DFT results

SrBiS$_{2}$F (P4/nmm, #129) by DFT-HSE06 => theoretical band gap 1.22 eV; vs observed: optical gap 1.07 eV (at an unstated temperature, by optical absorption, on a powder)